Simulation summary

Crystal  Space group  Case  experiment  Theory  Remark  Calculated smallest valence-to-conduction band gap at the same k-point [eV]
r-boron nitride  -  2D slab, 3-layer  BN (hexagonal (h-BN), P63/mmc): smallest direct gap = 6.4 eV (film, 300 K, photocurrent spectroscopy)  DFT-HSE06  -  5.788
B1 zinc oxide  -  -  ZnO (P63mc): band gap = 3.2 eV (bulk)  HSE06@PBE  -  3.394
Ga2 S1 Se1  No. 156  2D slab, 2-layer  -  PBE+D3(BJ)  -  1.725
barium zirconate(100) surface  No. 140  9.0 Å slab  bulk BaZrO3 (cubic perovskite, Pm-3m): smallest direct gap = 4.89 eV (UV-visible transmittance)  r2SCAN+D3(BJ)-ATM  -  4.172
hafnia  No. 137  -  HfO2 (monoclinic, P21/c): smallest direct gap = 5.61 eV (powder, 300 K, diffuse reflectance)  PBE0@PBE  -  7.332
K4HgP2  R-3m  (11-20) surface, 11.2 Å film  -  DFT-PBEsol  -  0.668
Mg2 S1 Se1(11$\bar{2}$0) surface  No. 156  10.4 Å slab  -  DFT-PBE  -  3.020
Cd1 Se1 Te1 Zn1(11$\bar{2}$0) surface  No. 156  6.4 Å slab  -  LAK  -  2.302
SnGeS2Se2  P2/m  -  -  PBE+D3(BJ)  doubtful: the gap is so narrow that the bands may be crossed or inverted  0.323
GaAlO3  R-3  (11-20) surface, 9.9 Å film  GaAlO3 (alloy, R-3c): band gap = 6.45 eV (film, XPS energy-loss onset)  HSE06@PBE  -  3.884
indium(III) bromide  No. 12  2D slab, 1L  -  DFT (LDA)  -  2.931
3C-SiC  F-43m  (110) surface, 7.7 Å film, hydrogen-capped  bulk SiC (3C, F-43m): smallest direct gap = 6.0 eV (298 K)  DFT-PBE  -  2.193